Relaxed structures from a DFT study of Fe on Hf's site in HfO2 (Pca21)

They can include metastable forms and reference structures, such as a clean host or a free molecule. Learned potentials proposed many of the starting structures, and made any amorphous part.

A periodic cell (FeHf63O128, charge -2, atomic moments summing to 3.9 μB), relaxed in r2SCAN with forces of up to 0.12 eV/Å left:
192
Lattice="0 10.0601 10.1175 0 10.0601 -10.1175 -10.4923 10.0601 0" pbc="T T T"
O -3.842 14.909 -8.853
O -6.455 15.275 -8.859
O -1.27 10.248 -8.844
O -9.062 19.868 -8.788
O -1.931 12.94 -8.277
O -7.156 17.932 -8.294
Hf -0.172 8.929 -7.626
Hf -2.777 11.216 -7.613
Hf -5.416 13.915 -7.591
Hf -8.051 16.273 -7.579
O -1.406 10.259 -6.317
O -4.044 14.904 -6.325
O -6.665 15.274 -6.326
O -9.29 19.924 -6.295
O -0.706 7.888 -5.77
O -3.319 12.231 -5.768
O -5.943 12.913 -5.783
O -8.57 17.258 -5.765
O -3.335 17.267 -5.785
O -5.956 17.949 -5.772
O -0.698 12.939 -5.733
O -8.549 22.276 -5.713
Hf -2.437 8.886 -5.062
Hf -5.064 11.231 -5.059
Hf -2.451 13.914 -5.05
Hf -5.073 16.268 -5.055
Hf -7.707 18.95 -5.054
Hf -10.314 21.301 -5.057
Hf -7.698 13.913 -5.049
Hf -10.324 16.265 -5.046
O -1.207 5.208 -3.789
O -3.82 9.875 -3.798
O -6.441 10.235 -3.803
O -1.203 10.25 -3.792
O -9.055 14.919 -3.799
O -3.827 14.911 -3.794
O -6.445 15.281 -3.796
O -1.201 15.274 -3.787
O -9.08 19.935 -3.782
O -3.832 19.931 -3.796
O -6.459 20.312 -3.794
O -9.076 24.97 -3.782
O -7.144 12.912 -3.266
O -1.909 17.925 -3.282
O -1.919 7.89 -3.244
O -4.535 12.235 -3.25
O -1.924 12.921 -3.234
O -9.794 17.272 -3.246
O -4.547 17.269 -3.248
O -7.174 17.951 -3.245
O -9.798 22.291 -3.226
O -7.176 22.986 -3.231
Hf -0.186 3.811 -2.478
Hf -2.797 6.201 -2.526
Hf -5.422 8.889 -2.523
Hf -0.173 8.89 -2.523
Hf -8.08 11.241 -2.488
Hf -2.795 11.233 -2.528
Hf -5.424 13.915 -2.522
Hf -0.178 13.92 -2.52
Hf -8.05 16.263 -2.525
Hf -2.792 16.278 -2.522
Hf -5.43 18.949 -2.525
Hf -8.05 21.299 -2.523
O -1.427 5.258 -1.258
O -4.032 9.874 -1.27
O -6.629 10.275 -1.267
O -1.419 10.252 -1.267
O -9.297 14.936 -1.27
O -4.041 14.906 -1.264
O -6.67 15.279 -1.27
O -1.424 15.273 -1.264
O -9.298 19.941 -1.262
O -4.097 19.947 -1.264
O -1.518 20.199 -1.345
O -6.689 20.305 -1.264
O -9.292 24.959 -1.259
O -0.752 2.886 -0.755
O -8.554 12.296 -0.788
O -3.337 7.217 -0.724
O -5.961 7.892 -0.726
O -0.708 7.901 -0.712
O -3.326 12.23 -0.72
O -5.927 12.935 -0.709
O -0.708 12.919 -0.714
O -8.587 17.276 -0.72
O -3.341 17.27 -0.725
O -5.964 17.943 -0.716
O -0.705 17.924 -0.708
O -8.579 22.296 -0.711
O -3.353 22.289 -0.718
O -5.965 22.98 -0.724
O -8.562 27.296 -0.685
Hf -2.417 3.828 0.001
Hf -5.077 6.212 0.001
Hf -7.735 8.926 -0.007
Hf -2.456 8.89 0.002
Hf -5.081 11.236 -0.001
Hf -7.713 13.902 -0.002
Hf -2.455 13.915 0.002
Hf -10.332 16.262 0.003
Hf -5.077 16.263 0.003
Hf -7.709 18.944 0.003
Hf -2.441 18.971 0.007
Hf -10.327 21.297 0.003
Hf -5.088 21.298 0.003
Hf -7.701 23.983 0.003
Hf -10.319 26.33 0.021
Fe -10.279 11.329 0.13
O -1.211 5.226 1.268
O -3.836 9.876 1.26
O -6.458 10.247 1.257
O -1.212 10.248 1.258
O -9.083 14.901 1.267
O -3.83 14.904 1.261
O -6.452 15.291 1.273
O -1.212 15.266 1.265
O -9.086 19.934 1.258
O -3.866 19.919 1.258
O -6.469 20.308 1.263
O -9.076 24.953 1.273
O -4.539 7.208 1.808
O -1.921 7.886 1.803
O -4.545 12.237 1.813
O -7.163 12.913 1.806
O -1.923 12.911 1.807
O -9.787 17.268 1.81
O -4.545 17.262 1.815
O -7.17 17.95 1.812
O -1.912 17.929 1.816
O -9.791 22.292 1.807
O -4.542 22.289 1.811
O -7.161 22.972 1.801
O -9.8 27.306 1.831
O -9.779 12.231 1.967
Hf -2.796 6.196 2.525
Hf -5.435 8.886 2.528
Hf -0.179 8.886 2.527
Hf -8.072 11.225 2.527
Hf -2.805 11.233 2.532
Hf -5.431 13.918 2.529
Hf -0.175 13.915 2.534
Hf -8.047 16.263 2.534
Hf -2.796 16.267 2.536
Hf -5.422 18.948 2.532
Hf -8.044 21.295 2.526
Hf -0.178 3.851 2.551
O -1.427 5.226 3.806
O -4.048 9.875 3.789
O -6.664 10.244 3.795
O -1.422 10.241 3.778
O -9.286 14.91 3.807
O -4.048 14.904 3.792
O -6.67 15.278 3.796
O -1.421 15.276 3.795
O -9.285 19.935 3.777
O -4.031 19.928 3.786
O -6.661 20.311 3.787
O -9.299 24.963 3.797
O -0.704 7.886 4.324
O -3.336 12.233 4.334
O -5.952 12.922 4.343
O -0.716 12.91 4.322
O -8.574 17.27 4.346
O -3.327 17.263 4.345
O -5.95 17.946 4.338
O -8.573 22.302 4.314
Hf -2.444 8.883 5.067
Hf -5.078 11.235 5.061
Hf -7.698 13.918 5.076
Hf -2.45 13.912 5.065
Hf -10.322 16.28 5.08
Hf -5.076 16.266 5.061
Hf -7.695 18.957 5.067
Hf -10.318 21.291 5.053
O -1.2 10.251 6.297
O -3.831 14.906 6.318
O -6.45 15.28 6.324
O -9.081 19.949 6.296
O -1.935 12.908 6.847
O -9.782 22.311 6.82
O -4.561 12.238 6.861
O -9.789 17.273 6.886
O -4.543 17.267 6.865
O -7.166 17.947 6.868
Hf -0.165 8.935 7.644
Hf -2.794 11.224 7.602
Hf -5.418 13.919 7.592
Hf -8.05 16.281 7.608
O -4.046 14.91 8.845
O -9.205 19.87 8.824
O -6.665 15.277 8.852

A periodic cell (FeHf63O128, atomic moments summing to 3.9 μB), relaxed in r2SCAN:
192
Lattice="0 10.0601 10.1175 0 10.0601 -10.1175 -10.4923 10.0601 0" pbc="T T T"
O -1.124 10.349 -8.972
O -3.834 14.902 -8.851
O -6.457 15.286 -8.844
O -7.191 17.978 -8.293
O -1.933 12.962 -8.24
Hf -0.162 8.94 -7.64
Hf -2.794 11.259 -7.589
Hf -5.432 13.922 -7.571
Hf -8.046 16.277 -7.574
O -1.401 10.262 -6.374
O -4.049 14.906 -6.321
O -6.675 15.272 -6.314
O -9.266 19.929 -6.343
O -0.697 7.904 -5.798
O -3.332 12.231 -5.77
O -5.957 12.917 -5.76
O -8.576 17.259 -5.761
O -3.343 17.269 -5.785
O -5.959 17.943 -5.781
O -0.701 12.934 -5.736
O -8.55 22.285 -5.729
Hf -2.436 8.894 -5.075
Hf -10.331 16.283 -5.054
Hf -7.698 18.945 -5.056
Hf -10.308 21.299 -5.063
Hf -5.076 11.229 -5.049
Hf -7.706 13.905 -5.038
Hf -2.457 13.914 -5.041
Hf -5.08 16.264 -5.047
O -1.192 5.207 -3.775
O -3.83 9.867 -3.799
O -6.46 10.244 -3.788
O -1.21 10.244 -3.82
O -9.09 14.887 -3.775
O -3.836 14.901 -3.789
O -6.462 15.266 -3.787
O -1.205 15.261 -3.784
O -9.084 19.926 -3.801
O -3.835 19.92 -3.798
O -6.459 20.304 -3.791
O -9.072 24.964 -3.777
O -1.916 7.87 -3.268
O -1.909 17.909 -3.298
O -4.552 12.227 -3.24
O -7.189 12.907 -3.21
O -1.93 12.912 -3.235
O -9.789 17.254 -3.24
O -4.552 17.258 -3.245
O -7.175 17.937 -3.249
O -9.799 22.281 -3.237
O -7.168 22.978 -3.234
Hf -0.147 3.833 -2.535
Hf -2.782 6.186 -2.505
Hf -5.415 8.879 -2.526
Hf -0.181 8.881 -2.537
Hf -8.078 11.185 -2.502
Hf -2.802 11.229 -2.527
Hf -5.437 13.905 -2.516
Hf -0.177 13.908 -2.516
Hf -8.044 16.261 -2.522
Hf -2.794 16.266 -2.528
Hf -5.43 18.944 -2.523
Hf -8.049 21.292 -2.525
O -1.553 20.154 -1.392
O -4.035 9.863 -1.265
O -1.421 10.232 -1.279
O -6.644 10.256 -1.261
O -4.056 14.894 -1.254
O -6.67 15.275 -1.256
O -1.429 15.265 -1.258
O -9.301 19.921 -1.268
O -4.107 19.95 -1.261
O -6.695 20.3 -1.259
O -9.291 24.953 -1.254
O -1.408 5.091 -1.241
O -9.285 14.858 -1.239
O -3.321 7.186 -0.713
O -0.725 7.845 -0.743
O -5.956 7.89 -0.72
O -3.344 12.234 -0.719
O -5.997 12.9 -0.708
O -0.717 12.909 -0.71
O -8.582 17.246 -0.716
O -3.34 17.274 -0.736
O -5.968 17.937 -0.719
O -0.709 17.916 -0.715
O -8.578 22.293 -0.715
O -3.313 22.287 -0.71
O -5.954 22.978 -0.714
O -8.559 27.302 -0.697
O -0.627 2.68 -0.58
O -8.617 12.165 -0.59
Hf -5.084 6.204 0
Hf -7.718 8.907 -0.018
Hf -2.453 8.881 0.001
Hf -5.074 11.225 0.006
Hf -7.691 13.933 0.036
Hf -2.458 13.915 0.011
Hf -10.319 16.251 0.017
Hf -5.07 16.268 0.002
Hf -7.705 18.937 0.006
Hf -2.452 18.961 -0.027
Hf -10.319 21.293 0.001
Hf -5.087 21.296 0.008
Hf -7.703 23.978 0.01
Hf -10.316 26.325 0.009
Hf -2.471 3.82 0.062
Fe -10.18 11.396 0.217
O -9.09 9.975 1.23
O -1.209 10.244 1.247
O -1.212 5.232 1.277
O -3.832 9.875 1.26
O -6.456 10.256 1.27
O -9.078 14.91 1.287
O -3.822 14.92 1.274
O -6.453 15.278 1.266
O -1.206 15.294 1.279
O -9.074 19.937 1.259
O -3.803 19.956 1.261
O -6.445 20.3 1.266
O -9.076 24.968 1.282
O -4.551 7.205 1.807
O -1.923 7.889 1.807
O -4.541 12.244 1.809
O -7.157 12.938 1.836
O -1.917 12.922 1.819
O -9.784 17.269 1.802
O -4.527 17.278 1.803
O -7.159 17.947 1.819
O -1.907 18.009 1.817
O -9.79 22.295 1.813
O -4.54 22.309 1.812
O -7.163 22.975 1.812
O -9.778 27.358 1.803
O -9.768 12.269 1.956
Hf -2.805 6.214 2.541
Hf -5.424 8.889 2.534
Hf -0.174 8.89 2.526
Hf -2.799 11.236 2.533
Hf -5.404 13.928 2.549
Hf -0.171 13.92 2.544
Hf -2.781 16.293 2.536
Hf -5.408 18.951 2.538
Hf -8.043 21.295 2.533
Hf -0.185 3.899 2.581
Hf -8.01 11.257 2.561
Hf -8.042 16.276 2.553
O -1.429 5.231 3.813
O -4.039 9.88 3.788
O -6.649 10.251 3.805
O -1.411 10.251 3.771
O -9.286 14.921 3.821
O -4.028 14.916 3.802
O -6.656 15.286 3.799
O -1.421 15.285 3.808
O -9.282 19.933 3.781
O -4.031 19.94 3.789
O -6.657 20.312 3.794
O -9.296 24.974 3.807
O -0.703 7.887 4.32
O -3.322 12.236 4.347
O -5.944 12.922 4.346
O -8.574 17.272 4.348
O -3.326 17.276 4.336
O -5.942 17.95 4.343
O -8.575 22.297 4.332
O -0.702 12.923 4.354
Hf -2.442 8.884 5.059
Hf -5.071 11.234 5.069
Hf -7.689 13.926 5.083
Hf -2.443 13.914 5.077
Hf -10.325 16.287 5.1
Hf -5.063 16.269 5.074
Hf -7.69 18.951 5.063
Hf -10.319 21.284 5.053
O -1.204 10.249 6.284
O -3.814 14.904 6.334
O -6.442 15.274 6.328
O -9.077 19.939 6.302
O -4.548 12.237 6.865
O -1.9 12.909 6.905
O -9.786 17.268 6.888
O -4.526 17.252 6.886
O -7.155 17.941 6.866
O -9.779 22.28 6.877
Hf -0.185 8.918 7.63
Hf -2.799 11.212 7.587
Hf -5.416 13.913 7.6
Hf -8.047 16.271 7.606
O -9.234 19.869 8.826
O -4.045 14.899 8.862
O -6.665 15.273 8.859

A periodic cell (FeHf63O128, charge +2), relaxed in r2SCAN with forces of up to 0.16 eV/Å left:
192
Lattice="0 10.0601 10.1175 0 10.0601 -10.1175 -10.4923 10.0601 0" pbc="T T T"
O -1.049 10.27 -9.012
O -3.84 14.91 -8.837
O -6.452 15.266 -8.843
O -1.886 12.918 -8.321
O -7.15 17.946 -8.306
Hf -0.148 8.926 -7.653
Hf -2.779 11.239 -7.597
Hf -5.428 13.907 -7.561
Hf -8.039 16.247 -7.58
O -1.396 10.246 -6.39
O -9.254 19.924 -6.352
O -4.041 14.899 -6.318
O -6.664 15.266 -6.315
O -0.699 7.9 -5.807
O -3.332 12.224 -5.802
O -5.957 12.905 -5.766
O -0.71 12.893 -5.8
O -8.568 17.256 -5.782
O -3.334 17.263 -5.789
O -5.947 17.937 -5.778
O -8.589 22.31 -5.817
Hf -2.441 8.885 -5.083
Hf -5.07 11.214 -5.054
Hf -7.691 13.902 -5.054
Hf -10.323 16.3 -5.087
Hf -7.69 18.937 -5.059
Hf -10.312 21.274 -5.072
Hf -2.456 13.898 -5.05
Hf -5.073 16.257 -5.044
O -1.207 5.245 -3.809
O -3.835 9.854 -3.802
O -1.212 10.229 -3.829
O -6.459 10.251 -3.777
O -9.09 14.891 -3.799
O -3.831 14.888 -3.79
O -1.205 15.242 -3.8
O -6.458 15.254 -3.79
O -9.082 19.913 -3.807
O -3.831 19.908 -3.801
O -6.455 20.293 -3.787
O -9.073 24.949 -3.788
O -1.921 7.862 -3.274
O -4.545 12.224 -3.256
O -1.919 12.889 -3.258
O -7.17 17.921 -3.258
O -1.895 17.894 -3.315
O -9.789 22.275 -3.271
O -7.168 22.959 -3.255
O -7.191 12.907 -3.216
O -9.783 17.237 -3.246
O -4.542 17.25 -3.247
Hf -0.139 3.914 -2.654
Hf -2.791 6.188 -2.506
Hf -5.418 8.871 -2.528
Hf -0.186 8.865 -2.542
Hf -8.044 11.216 -2.501
Hf -2.801 11.216 -2.53
Hf -5.419 13.901 -2.52
Hf -0.172 13.891 -2.525
Hf -2.792 16.247 -2.531
Hf -8.026 16.263 -2.533
Hf -5.425 18.937 -2.518
Hf -8.05 21.276 -2.527
O -1.646 20.075 -1.443
O -1.399 4.966 -1.255
O -4.06 9.861 -1.262
O -6.716 10.199 -1.25
O -1.429 10.202 -1.283
O -4.046 14.881 -1.257
O -1.425 15.246 -1.269
O -6.656 15.27 -1.261
O -9.311 19.898 -1.258
O -4.144 19.965 -1.26
O -6.717 20.282 -1.253
O -9.288 24.961 -1.262
O -9.298 14.761 -1.229
O -0.733 7.791 -0.767
O -3.341 17.267 -0.752
O -8.59 27.371 -0.766
O -3.31 7.158 -0.708
O -5.937 7.874 -0.714
O -3.336 12.224 -0.725
O -5.995 12.874 -0.729
O -0.711 12.888 -0.724
O -8.578 17.199 -0.723
O -5.975 17.923 -0.723
O -0.719 17.889 -0.732
O -8.58 22.287 -0.727
O -3.27 22.292 -0.73
O -5.944 22.962 -0.729
O -0.615 2.292 -0.508
O -8.55 12.148 -0.532
Hf -5.091 6.194 0.006
Hf -7.666 8.84 0.04
Hf -2.449 8.864 0.001
Hf -5.059 11.225 0.019
Hf -2.449 13.903 0.009
Hf -10.308 16.232 0.023
Hf -5.056 16.267 -0.002
Hf -7.706 18.914 0.01
Hf -2.457 18.94 -0.009
Hf -10.314 21.282 0.006
Hf -5.097 21.281 0.015
Hf -7.699 23.964 0.004
Hf -10.32 26.309 -0.001
Hf -2.556 3.859 0.081
Fe -10.032 11.319 0.149
Hf -7.644 13.959 0.058
O -9.025 9.94 1.231
O -1.194 10.224 1.244
O -1.208 5.199 1.262
O -3.806 9.866 1.263
O -6.415 10.238 1.286
O -9.07 14.886 1.295
O -3.812 14.91 1.274
O -6.438 15.27 1.268
O -1.194 15.282 1.267
O -9.06 19.924 1.282
O -3.786 19.96 1.26
O -6.433 20.284 1.27
O -9.067 24.954 1.268
O -4.533 7.201 1.805
O -1.902 7.877 1.8
O -9.764 12.19 1.795
O -4.519 12.238 1.801
O -7.134 12.923 1.831
O -1.9 12.911 1.815
O -9.777 17.257 1.785
O -4.513 17.278 1.79
O -7.153 17.932 1.82
O -1.89 17.98 1.82
O -9.777 22.282 1.82
O -4.506 22.329 1.784
O -7.151 22.954 1.81
O -9.744 27.354 1.772
Hf -5.383 8.878 2.549
Hf -0.158 8.883 2.532
Hf -2.778 11.229 2.529
Hf -0.164 13.909 2.536
Hf -2.775 16.28 2.534
Hf -5.407 18.932 2.545
Hf -8.035 21.284 2.549
Hf -0.168 3.875 2.565
Hf -2.793 6.223 2.554
Hf -7.974 11.234 2.557
Hf -5.388 13.917 2.554
Hf -8.038 16.271 2.563
O -1.415 5.191 3.784
O -4.019 9.874 3.79
O -6.638 10.242 3.808
O -1.393 10.248 3.77
O -9.29 14.913 3.813
O -4.025 14.905 3.808
O -6.651 15.273 3.798
O -1.413 15.27 3.791
O -9.277 19.919 3.833
O -4.025 19.929 3.784
O -6.653 20.297 3.804
O -9.28 24.966 3.792
O -0.711 7.867 4.301
O -3.319 12.23 4.339
O -5.95 12.903 4.338
O -8.574 17.267 4.345
O -3.332 17.264 4.333
O -5.947 17.943 4.35
O -0.688 12.921 4.369
O -8.571 22.282 4.359
Hf -2.435 8.886 5.048
Hf -5.068 11.225 5.07
Hf -7.692 13.917 5.069
Hf -2.454 13.91 5.063
Hf -10.326 16.276 5.093
Hf -5.064 16.26 5.077
Hf -7.691 18.94 5.085
Hf -10.323 21.284 5.07
O -1.199 10.237 6.277
O -3.814 14.895 6.34
O -6.448 15.263 6.323
O -9.07 19.907 6.411
O -4.543 12.239 6.851
O -1.868 12.906 6.889
O -4.524 17.241 6.893
O -9.789 17.255 6.869
O -7.139 17.923 6.86
O -9.772 22.3 6.913
Hf -0.238 8.88 7.631
Hf -2.808 11.215 7.564
Hf -5.427 13.906 7.588
Hf -8.052 16.257 7.583
O -4.061 14.889 8.873
O -6.677 15.272 8.86
O -9.459 20.13 8.949

A periodic cell (FeHf63O128, charge -4, atomic moments summing to 2.2 μB), relaxed in r2SCAN:
192
Lattice="0 10.0601 10.1175 0 10.0601 -10.1175 -10.4923 10.0601 0" pbc="T T T"
O -3.853 14.91 -8.866
O -6.46 15.283 -8.869
O -1.361 10.218 -8.832
O -9.071 19.826 -8.795
O -7.146 17.93 -8.291
O -1.968 12.967 -8.246
Hf -0.172 8.974 -7.667
Hf -2.775 11.207 -7.636
Hf -5.413 13.922 -7.612
Hf -8.056 16.284 -7.585
O -1.393 10.274 -6.32
O -4.042 14.905 -6.336
O -6.664 15.273 -6.335
O -9.26 19.881 -6.288
O -0.704 7.894 -5.775
O -3.314 12.229 -5.75
O -5.937 12.914 -5.817
O -8.557 17.245 -5.76
O -3.336 17.266 -5.793
O -5.952 17.946 -5.774
O -0.702 12.991 -5.643
O -8.489 22.238 -5.6
Hf -2.422 8.897 -5.073
Hf -5.06 11.249 -5.066
Hf -7.694 13.908 -5.063
Hf -10.32 16.279 -5.051
Hf -5.075 16.261 -5.059
Hf -7.706 18.955 -5.065
Hf -10.295 21.322 -5.101
Hf -2.457 13.923 -5.048
O -1.187 5.2 -3.795
O -3.819 9.88 -3.811
O -6.438 10.217 -3.834
O -1.199 10.266 -3.809
O -9.036 14.921 -3.795
O -3.836 14.919 -3.793
O -6.445 15.277 -3.8
O -1.208 15.284 -3.792
O -9.084 19.933 -3.788
O -3.832 19.934 -3.804
O -6.462 20.319 -3.803
O -9.074 24.973 -3.776
O -1.92 7.896 -3.253
O -7.117 12.882 -3.335
O -9.797 17.279 -3.255
O -4.555 17.276 -3.258
O -1.916 17.913 -3.307
O -4.547 12.232 -3.236
O -1.949 12.946 -3.204
O -7.181 17.952 -3.242
O -9.819 22.287 -3.207
O -7.178 23.011 -3.2
Hf -8.094 11.21 -2.564
Hf -0.146 3.789 -2.489
Hf -2.784 6.2 -2.529
Hf -5.424 8.895 -2.532
Hf -0.171 8.903 -2.547
Hf -2.799 11.241 -2.543
Hf -5.47 13.91 -2.5
Hf -0.184 13.927 -2.53
Hf -8.046 16.254 -2.503
Hf -2.805 16.283 -2.523
Hf -5.438 18.952 -2.531
Hf -8.063 21.313 -2.547
O -1.571 20.134 -1.403
O -1.434 5.267 -1.262
O -4.023 9.868 -1.283
O -6.613 10.309 -1.29
O -1.421 10.265 -1.283
O -4.055 14.891 -1.262
O -9.338 14.98 -1.26
O -6.68 15.278 -1.267
O -1.433 15.279 -1.27
O -9.304 19.952 -1.282
O -4.122 19.962 -1.276
O -6.703 20.316 -1.281
O -9.3 24.958 -1.258
O -8.612 12.401 -1.066
O -0.771 2.872 -0.812
O -3.34 7.221 -0.731
O -5.965 7.9 -0.744
O -0.712 7.918 -0.722
O -3.334 12.231 -0.72
O -5.972 12.924 -0.667
O -0.715 12.93 -0.714
O -8.596 17.302 -0.727
O -3.354 17.266 -0.734
O -0.701 17.923 -0.713
O -5.97 17.95 -0.719
O -8.58 22.301 -0.715
O -3.352 22.294 -0.718
O -5.961 22.995 -0.722
O -8.552 27.277 -0.665
Hf -2.391 3.828 0.003
Hf -5.084 6.219 -0.008
Hf -2.457 8.898 -0.015
Hf -7.757 8.958 -0.028
Hf -5.086 11.23 -0.019
Hf -2.464 13.923 -0.009
Hf -10.339 16.282 0.009
Hf -5.101 16.251 -0.006
Hf -7.714 18.96 -0.013
Hf -2.447 18.98 0.007
Hf -10.331 21.305 -0.018
Hf -5.097 21.306 -0.008
Hf -7.704 23.995 -0.011
Hf -10.319 26.337 0.025
Hf -7.8 13.801 0.123
Fe -9.896 12.14 0.47
O -3.84 9.879 1.249
O -6.454 10.244 1.237
O -1.223 10.263 1.237
O -9.096 19.95 1.226
O -3.91 19.91 1.241
O -6.486 20.325 1.246
O -1.24 5.263 1.256
O -3.832 14.908 1.258
O -9.075 15.002 1.309
O -6.449 15.299 1.289
O -1.213 15.257 1.256
O -9.075 24.949 1.272
O -4.539 7.213 1.792
O -1.934 7.899 1.793
O -4.562 12.237 1.817
O -1.934 12.915 1.795
O -9.784 17.306 1.815
O -4.554 17.259 1.816
O -1.899 17.9 1.796
O -7.173 17.972 1.804
O -9.8 22.298 1.789
O -4.55 22.286 1.802
O -7.163 22.983 1.782
O -9.807 27.301 1.838
O -7.178 12.977 1.967
O -9.919 12.064 2.384
Hf -0.177 3.855 2.549
Hf -2.802 6.196 2.51
Hf -5.439 8.888 2.521
Hf -0.19 8.897 2.506
Hf -8.086 11.212 2.518
Hf -2.817 11.24 2.52
Hf -5.417 13.935 2.546
Hf -0.177 13.923 2.524
Hf -8.027 16.285 2.549
Hf -2.795 16.274 2.527
Hf -5.421 18.961 2.508
Hf -8.044 21.301 2.497
O -9.277 19.933 3.728
O -1.422 5.242 3.792
O -4.038 9.875 3.78
O -6.638 10.243 3.781
O -1.428 10.243 3.756
O -9.263 14.903 3.822
O -4.034 14.913 3.8
O -6.644 15.305 3.811
O -1.42 15.284 3.787
O -4.025 19.935 3.774
O -6.657 20.319 3.766
O -9.305 24.962 3.797
O -0.699 7.892 4.314
O -3.329 12.235 4.327
O -0.727 12.91 4.287
O -3.326 17.275 4.339
O -5.946 17.952 4.321
O -8.571 22.307 4.268
O -5.915 12.954 4.393
O -8.578 17.273 4.356
Hf -7.691 18.961 5.042
Hf -10.327 21.282 5
Hf -2.444 8.881 5.058
Hf -5.076 11.235 5.052
Hf -7.686 13.924 5.08
Hf -2.437 13.917 5.061
Hf -10.323 16.276 5.079
Hf -5.069 16.276 5.061
O -9.103 19.941 6.222
O -1.203 10.257 6.268
O -3.821 14.913 6.316
O -6.443 15.29 6.329
O -9.788 22.315 6.707
O -1.929 12.91 6.832
O -7.167 17.947 6.849
O -4.563 12.239 6.862
O -9.797 17.267 6.889
O -4.542 17.274 6.864
Hf -0.171 8.943 7.643
Hf -2.79 11.23 7.597
Hf -5.414 13.925 7.59
Hf -8.06 16.292 7.611
O -9.112 19.778 8.713
O -4.046 14.92 8.839
O -6.665 15.287 8.846
